{"compound": "rock-salt TiN", "space_group": "Fm-3m", "system": "+1.5% biaxial strain in the (001) plane", "method": "PBE+D3(BJ)-ATM", "average volume per atom [A^3/atom]": 9.6, "measured": "unstrained TiN (Fm-3m): volume = 9.51 Å³/atom (diffraction)"}
{"compound": "Cu₂In₂SSe₃", "space_group": "No. 5", "method": "DFT (PBEsol)", "remark": "doubtful: it includes the strain energy of another functional's geometry", "heat of formation [eV/atom]": -0.40}
{"compound": "MgZnGe₂O₄", "space_group": "No. 8", "method": "DFT-LDA", "harmonic mean of the directional hole effective masses [m_0]": 0.833}
{"compound": "MnAu", "space_group": "No. 12", "method": "DFT (PBEsol)", "magnetic moment [Bohr magnetons per atom]": 0.00}
{"compound": "Li₂SbOF₅", "space_group": "No. 144", "method": "SevenNet-l3i5+D3(BJ) (machine-learned potential)", "lowest q = 0 optical phonon frequency ν_opt (minus sign if imaginary) [cm^-1]": 64.06}
{"compound": "RuCu", "space_group": "No. 123", "method": "MACE-MPA-0 (machine-learned potential)", "bulk modulus B [GPa]": 204}
{"compound": "GaAlN₂", "space_group": "No. 6", "system": "+0.75% biaxial strain in the (100) plane", "method": "DFT (PBEsol)", "cell parameter a [Å]": 5.050, "b-axis length [Å]": 2.947, "cell parameter along the c axis [Å]": 7.222, "crystallographic density D_x [g cm⁻³]": 5.780, "average distance from each atom to its closest neighbor [Å]": 2.053, "minimum first-shell distance around Ga [Å]": 2.072}
{"compound": "Fe3Co2", "space_group": "Fmmm", "system": "+1% biaxial strain in the (100) plane", "method": "DFT (PBEsol)", "density of states within about 0.2 eV of the Fermi energy [states/eV per atom]": 1.156, "spin polarisation near the Fermi level [%]": -37.07, "maximum site-projected spin moment [Bohr magnetons]": 2.412, "energy relative to the unstrained structure [meV per atom]": 1.342, "mean biaxial stress (tension positive) [GPa]": 2.229}